Simulation summary

compound	space group	experiment	functional	result
Y12Co5Al	Immm	-	r2SCAN meta-GGA	incompressibility 56 GPa
Fr2KC2O6	#12	-	r2SCAN meta-GGA	net magnetization 0.056 T; Fermi-level spin polarization -100 %
Pt2Rh4Sc2B	#139	-	r2SCAN meta-GGA	interband imaginary permittivity ε″ at 0.5 eV 57; interband imaginary permittivity ε″ at 0.75 eV 43; interband imaginary permittivity ε″ at 1 eV 26; interband imaginary permittivity ε″ at 1.25 eV 17; interband imaginary permittivity ε″ at 1.5 eV 17; interband imaginary permittivity ε″ at 2 eV 28
NbNiAl	Amm2	-	r2SCAN meta-GGA	4d orbital population per Nb atom (occupied states) 4.3; occupied Nb 4d band centre relative to E_F -2.01 eV; 3d orbital population per Ni atom (occupied states) 8.8; occupied Ni 3d band centre relative to E_F -2.32 eV; 3p orbital population per Al atom (occupied states) 2.4; occupied Al 3p band centre relative to E_F -3.45 eV
SnCa6Ge2	#71	-	r2SCAN meta-GGA	5s orbital population per Sn atom (occupied states) 1.7; occupied Sn 5s band centre relative to E_F -7.20 eV; 5p orbital population per Sn atom (occupied states) 4.2; occupied Sn 5p band centre relative to E_F -1.87 eV; 4s orbital population per Ge atom (occupied states) 1.7; occupied Ge 4s band centre relative to E_F -8.20 eV
Ir5Th	#191	volume 17.48 Å³/atom (diffraction)	r2SCAN meta-GGA	volume 17.6 Å³/atom
SrLa2ZnO5	I4/mcm	-	r2SCAN meta-GGA	volume 14.8 Å³/atom
NiMo6Te8	P1	-	r2SCAN meta-GGA	volume 24.7 Å³/atom